DFT results

orthorhombic ScAl$_3$N$_4$ (Amm2), under an applied pressure of 5 GPa by PET-MAD-S 1.6 (machine-learned potential) -> κ$_l$,avg (300 K) 97.50 W m-1 K-1, average lattice thermal conductivity of the isotopically pure crystal at 300 K 97.58 W m-1 K-1
wurtzite AlAs (P63mc), at 2 GPa by PET-OMat-S+D3(BJ) (machine-learned potential) -> κ$_l$,avg (300 K) 61.75 W m-1 K-1, κ$_{ph}$(300 K) perpendicular to the c axis 59.52 W m-1 K-1, κ$_L$ along the c axis at 300 K 66.20 W m-1 K-1, average lattice thermal conductivity of the isotopically pure crystal at 300 K 61.75 W m-1 K-1; vs lab value: AlAs (F-43m) at ambient pressure: thermal conductivity 91 W/(m K) (300 K, handbook value); AlAs (sphalerite, F-43m) at ambient pressure: thermal conductivity 84 W/(m K) (300 K); AlAs (zincblende, F-43m) at ambient pressure: thermal conductivity 0.8 W/(cm K)
cubic Cd$_3$HgTe$_4$ (P-43m) by PET-OMat-S (machine-learned potential) -> κ$_l$,avg (300 K) 1.931 W m-1 K-1, average lattice thermal conductivity of the isotopically pure crystal at 300 K 1.940 W m-1 K-1
SrO (P63/mmc) by PET-OMAD-S (machine-learned potential) -> κ$_l$,avg (300 K) 7.854 W m-1 K-1, κ$_{ph}$(300 K) perpendicular to the c axis 7.380 W m-1 K-1, κ$_L$ along the c axis at 300 K 8.801 W m-1 K-1, average lattice thermal conductivity of the isotopically pure crystal at 300 K 7.878 W m-1 K-1; vs lab value: SrO (Fm-3m): thermal conductivity 12 W/(m K) (300 K), thermal conductivity 10 W/(m K) (300 K); SrO (cubic, Fm-3m): thermal conductivity 5 W/(m K) (293 K)
orthorhombic indium(II) selenide (Pnnm) by DFT (PBEsol) (remark: doubtful: it relaxed to a cell whose proportions differ from the given one's by over 8%) -> κ$_l$,avg (300 K) 2.494 W m-1 K-1, average lattice thermal conductivity of the isotopically pure crystal at 300 K 2.515 W m-1 K-1; vs lab value: InSe (γ, R3m): thermal conductivity 1.74 W/(m K) (along c)
orthorhombic Mg$_3$SSe$_2$ (Immm), under an applied pressure of 10 GPa by PET-MAD-S 1.6 (machine-learned potential) -> κ$_l$,avg (300 K) 16.40 W m-1 K-1, average lattice thermal conductivity of the isotopically pure crystal at 300 K 17.08 W m-1 K-1
ferroelectric orthorhombic hafnium dioxide by PET-MAD-S 1.6 (machine-learned potential) -> κ$_l$,avg (300 K) 10.66 W m-1 K-1, average lattice thermal conductivity of the isotopically pure crystal at 300 K 10.70 W m-1 K-1; vs lab value: HfO2 (phase not stated): thermal conductivity 1.73 W/(m K) (ceramic)
2H-zinc(II) sulfide by DFT (PBEsol) -> κ$_l$,avg (300 K) 40.41 W m-1 K-1, κ$_L$ along the c axis at 300 K 41.03 W m-1 K-1, average lattice thermal conductivity of the isotopically pure crystal at 300 K 45.83 W m-1 K-1; vs lab value: ZnS (phase not stated): thermal conductivity 0.26 W/(cm K) (300 K); ZnS (sphalerite, F-43m): thermal conductivity 26.6 W/(m K) (single crystal, 273 K)
rutile stannic oxide (P4$_2$/mnm), (110)-plane biaxial strain: +2.4% by PET-OMat-S (machine-learned potential) -> κ$_l$,avg (300 K) 24.94 W m-1 K-1, κ$_{ph}$(300 K) perpendicular to the c axis 21.33 W m-1 K-1, κ$_L$ along the c axis at 300 K 32.16 W m-1 K-1, average lattice thermal conductivity of the isotopically pure crystal at 300 K 25.88 W m-1 K-1; vs lab value: unstrained SnO2 (P42/mnm): thermal conductivity 0.295 W/(cm K) (ceramic, 338.2 K, 98 wt% SnO2, bulk density 6.5 g/cm3), thermal conductivity 98 W/(m K) (along c, 300 K); unstrained SnO2 (rutile, P42/mnm): thermal conductivity 55 W/(m K) (in the basal plane)
rhombohedral zinc silicon nitride (R3m), under an applied pressure of 3 GPa by PET-OMat-S (machine-learned potential) -> κ$_l$,avg (300 K) 46.34 W m-1 K-1, κ$_{ph}$(300 K) perpendicular to the c axis 50.38 W m-1 K-1, κ$_L$ along the c axis at 300 K 38.25 W m-1 K-1, average lattice thermal conductivity of the isotopically pure crystal at 300 K 52.61 W m-1 K-1
trigonal LiZnSBr (P3m1) by r2SCAN meta-GGA -> κ$_l$,avg (300 K) 7.947 W m-1 K-1, κ$_{ph}$(300 K) perpendicular to the c axis 9.328 W m-1 K-1, κ$_L$ along the c axis at 300 K 5.184 W m-1 K-1, average lattice thermal conductivity of the isotopically pure crystal at 300 K 8.228 W m-1 K-1
monoclinic Sr$_2$Ga$_2$O$_5$ (C2/m) by PET-OMat-S (machine-learned potential) -> κ$_l$,avg (300 K) 2.922 W m-1 K-1, average lattice thermal conductivity of the isotopically pure crystal at 300 K 2.925 W m-1 K-1
rhombohedral cadmium(II) oxide (R3m) by PET-OMAD-S (machine-learned potential) -> κ$_l$,avg (300 K) 8.817 W m-1 K-1, κ$_{ph}$(300 K) perpendicular to the c axis 9.141 W m-1 K-1, κ$_L$ along the c axis at 300 K 8.168 W m-1 K-1, average lattice thermal conductivity of the isotopically pure crystal at 300 K 9.083 W m-1 K-1
AlB4N5 (Imm2), at 12 GPa by PET-OMat-S (machine-learned potential) -> κ$_l$,avg (300 K) 190.0 W m-1 K-1, average lattice thermal conductivity of the isotopically pure crystal at 300 K 214.8 W m-1 K-1
HgZnSe2 (P-4m2), at 1.5 GPa by PET-MAD-S 1.6+D3(BJ) (machine-learned potential) -> κ$_l$,avg (300 K) 1.361 W m-1 K-1, κ$_{ph}$(300 K) perpendicular to the c axis 1.603 W m-1 K-1, κ$_L$ along the c axis at 300 K 0.879 W m-1 K-1, average lattice thermal conductivity of the isotopically pure crystal at 300 K 1.371 W m-1 K-1
orthorhombic HfSnO$_4$ (Cmmm), (001)-plane biaxial strain: -1.5% by PET-OMAD-S (machine-learned potential) -> κ$_l$,avg (300 K) 24.85 W m-1 K-1, average lattice thermal conductivity of the isotopically pure crystal at 300 K 25.23 W m-1 K-1